Q: What does HSE06 hybrid DFT give for BaIn₂HfO₆ (barium indium hafnium oxide) (P4/mmm)?
A: The calculated smallest direct gap is 3.083 eV.

Task: estimate the HSE06@PBE result for Al2O3 (R3m) (+1.5% biaxial strain in the (0001) plane).
Answer: calculated smallest direct gap 5.758 eV
In the lab, unstrained Al2O3 (sapphire, R-3c) shows a band gap of 9.0 eV.

Q: What does HSE06 hybrid DFT give for CdZn₄Te₅ (cadmium zinc telluride) (I4̄m2)?
A: The calculated smallest direct gap is 1.800 eV.

Q: What does DFT (PBE) give for Na₂WS₄ (sodium tungsten sulfide) (Fd3̄m)?
A: The calculated smallest direct gap is 1.778 eV.

Task: estimate the GW (G₀W₀@PBE) result for rutile MgF2 (P42/mnm) (+1.6% biaxial strain in the (001) plane).
Answer: calculated smallest direct gap 10.99 eV
In the lab, unstrained MgF2 (P42/mnm) shows a band gap of 12.2 eV.

Task: estimate the GLLB-SC result for Li2W2O7 (P-1).
Answer: calculated smallest direct gap 5.790 eV
When it is measured, the band gap is 4.03 eV (powder, UV-Vis diffuse reflectance).

Task: estimate the r2SCAN meta-GGA result for TlSbO3 (R-3).
Answer: calculated smallest direct gap 2.924 eV

Q: What does GW (G₀W₀@PBE) give for BN (Fmm2) (-0.75% biaxial strain in the (010) plane)?
A: The calculated smallest direct gap is 6.297 eV.
In experiments on BN (hexagonal (layered), P63/mmc), the smallest direct gap is 6.42 eV (film, 300 K, photocurrent excitation spectroscopy).

Task: estimate the DFT (PBE) result for Ca2ScTe3F (I4mm) (at 3 GPa).
Answer: calculated smallest direct gap 0.580 eV

Task: estimate the HSE06@PBE result for sulphur (S) (R3̄).
Answer: calculated smallest direct gap 3.033 eV

Task: estimate the vdW-DF2 result for Al₂ScN₃ (aluminum scandium nitride) (P3m1) ([11̄00] axis strained uniaxially by +1.5%).
Answer: calculated smallest direct gap 3.071 eV

Task: estimate the HSE06@PBE result for otavite (CdCO3) (R-3c) (-1.2% biaxial strain in the (10-10) plane).
Answer: calculated smallest direct gap 5.301 eV

Q: What does PBE0@PBE give for F₂K₄Se₂Sr (P4/mmm)?
A: The calculated smallest direct gap is 2.942 eV.

Q: What does LDA (VWN) give for Li₆CdO₄ (lithium cadmium oxide) (P4₂/nmc)?
A: The calculated smallest direct gap is 2.674 eV.

Task: estimate the GW (G₀W₀@PBE) result for cubic zirconium oxide (Fm3̄m).
Answer: calculated smallest direct gap 5.053 eV
Measurements on ZrO2 (monoclinic, P21/c) find a smallest direct gap of 5.3 eV (electron energy loss spectroscopy).

Q: What does DFT (PBEsol) give for BiO₄Se₂Y₃ (Amm2) (-1% biaxial strain parallel to (010))?
A: The calculated smallest direct gap is 2.068 eV.

Q: What does HSE06@PBE give for Cd₃Hf₂SnO₉ (cadmium hafnium tin oxide) (P3m1)?
A: The calculated smallest direct gap is 1.898 eV.

Q: What does HSE06 hybrid DFT give for Y₃ScO₆ (yttrium scandium oxide) (R3)?
A: The calculated smallest direct gap is 6.261 eV.

Q: What does mBJ give for Sc₂Cd₃SnO₈ (scandium cadmium tin oxide) (Cm)?
A: The calculated smallest direct gap is 2.741 eV.

Task: estimate the HSE06@PBE result for GeIn₂O₇Si (Cm) (+1.5% shear deformation between [100] and [010]).
Answer: calculated smallest direct gap 4.271 eV

Q: What does GFN1-xTB (tight binding) give for 2H-tungsten diselenide (P6₃/mmc) (+4.5% biaxial strain parallel to (0001))?
A: The calculated smallest direct gap is 1.395 eV.
Experiment gives unstrained WSe2 (2H, P63/mmc) a smallest direct gap of 1.78 eV (single crystal, 117 K, A exciton series limit, n = 2 to 5, thickness above 200 nm, exciton absorption series).

Q: What does r2SCAN meta-GGA give for TaNbO₅ (tantalum niobium oxide) (C2/m) (uniaxially strained by -3.6% along [010], zero transverse strain)?
A: The calculated smallest direct gap is 2.857 eV.

Q: What does DFT (PBEsol) give for CsTaS₃ (cesium tantalum sulfide) (P6₃mc) (-2% biaxial strain parallel to (0001))?
A: The calculated smallest direct gap is 0.225 eV.

Task: estimate the DFT-LDA result for Al₄As₃Ga₂Sb₃ (Cm).
Answer: calculated smallest direct gap 0.434 eV

Task: estimate the HSE06 hybrid DFT result for CdZnO₂ (cadmium zinc oxide) (P4̄m2).
Answer: calculated smallest direct gap 1.473 eV

Q: What does revPBE+D3(BJ) give for a sheet of InSe?
A: The calculated smallest direct gap is 2.043 eV.

Task: estimate the HSE06 hybrid DFT result for BiScAl₂O₆ (bismuth scandium aluminum oxide) (I4̄2m).
Answer: calculated smallest direct gap 3.824 eV

Task: estimate the r2SCAN+D3(BJ) result for SeSnTeZn (P6̄m2).
Answer: calculated smallest direct gap 0.728 eV

Q: What does DFT-LDA give for Mg₂ZrSnO₆ (magnesium zirconium tin oxide) (I4/m)?
A: The calculated smallest direct gap is 2.181 eV.

Task: estimate the mBJ result for Sr3PbF8 (Cmmm).
Answer: calculated smallest direct gap 6.947 eV

Task: estimate the PBE0@PBE result for NaLiC2 (C2/c) (-0.75% biaxial strain in the (001) plane).
Answer: calculated smallest direct gap 5.563 eV

Task: estimate the PBE0+D3(BJ)-ATM result for Sc₅GaN₆ (scandium gallium nitride) (C2/m) (fixed Sc₅InN₆ cell).
Answer: calculated smallest direct gap 2.549 eV